Simulation summary

Within DFT-PBEsol, rhombohedral gallium(III) phosphide (R-3m) (+1.5% biaxial strain in (0001), no Poisson relaxation) (remark: doubtful) is found to have a one-third of the trace of the high-frequency dielectric tensor of 12.85 and a n∞ (orientational average) of 3.585. In the lab, unstrained GaP (F-43m) shows an electronic permittivity of 8.998 (single crystal, 300 K, infrared optical measurement) and a refractive index of 3.31 (visible).
hexagonal KCaCO3F (P-6m2) (-3.6% biaxial strain in (0001), no Poisson relaxation) was studied in PBE+D3, where its one-third of the trace of the high-frequency dielectric tensor equals 2.503, its n∞ (orientational average) equals 1.582 and its ne − no equals -0.133.
Within PBE+D4, hawleyite (cadmium(II) sulfide) (biaxial ε∥ = +1%, (001) plane) (remark: doubtful) is found to have a one-third of the trace of the high-frequency dielectric tensor of 6.268 and a n∞ (orientational average) of 2.504. As measured, unstrained CdS (hawleyite, F-43m) has a refractive index of 2.5 (at 589 nm). As measured, unstrained CdS (zincblende, F-43m) has an electronic permittivity of 5.27.
Within DFT-PBEsol, hexagonal CsBa2AsCl2 (P-6m2) (uniaxial strain ε = +2.25% along [11-20]) (remark: doubtful) is found to have a one-third of the trace of the high-frequency dielectric tensor of 4.770.
Within AM05, B1 sodium hydride (biaxial ε∥ = +0.5%, (001) plane) is found to have a one-third of the trace of the high-frequency dielectric tensor of 3.214, a n∞ (orientational average) of 1.793 and a ne − no of -0.004. Experimentally, unstrained NaH (Fm-3m) has a refractive index of 1.47 (at 589 nm, 298 K).
Within DFT-PBEsol, MgZnPI (P3m1) (at 4 GPa) (remark: doubtful) is found to have a one-third of the trace of the high-frequency dielectric tensor of 6.866 and a n∞ (orientational average) of 2.620.
eitelite Na2MgC2O6 was studied in DFT-PBEsol, where its one-third of the trace of the high-frequency dielectric tensor equals 2.525, its n∞ (orientational average) equals 1.589 and its ne − no equals -0.167. In experiments on Na2MgC2O6 (R-3), the refractive index is 1.605 (eitelite, at 589 nm, in the basal plane).
Within DFT-PBE, trigonal BaCd2P2 (P-3m1) (remark: doubtful) is found to have a one-third of the trace of the high-frequency dielectric tensor of 12.78 and a n∞ (orientational average) of 3.575.
Within r2SCAN+D3(BJ)-ATM, trigonal hafnium dioxide (P3121) is found to have a one-third of the trace of the high-frequency dielectric tensor of 2.574, a n∞ (orientational average) of 1.604 and a ne − no of 0.019. In the lab, HfO2 (phase not stated) shows an electronic permittivity of 4 (refractive index squared) and a refractive index of 2.08 (at 480 nm).
Within DFT-PBEsol, tausonite (strontium titanium oxide) is found to have a one-third of the trace of the high-frequency dielectric tensor of 6.378. In the lab, SrTiO3 (Pm-3m) shows an electronic permittivity of 5.1 (cubic perovskite, single crystal, ellipsometry).
trigonal HfSiC2 (P3m1) was studied in DFT-PBE (remark: doubtful), where its one-third of the trace of the high-frequency dielectric tensor equals 13.83 and its n∞ (orientational average) equals 3.719.
zinc-blende aluminum nitride (biaxial ε∥ = +1.6%, (110) plane) was studied in PBE+D3(BJ), where its one-third of the trace of the high-frequency dielectric tensor equals 4.638 and its n∞ (orientational average) equals 2.154. In the lab, unstrained AlN (P63mc) shows a refractive index of 2.2. In the lab, unstrained AlN (zinc blende, F-43m) shows an electronic permittivity of 4.2.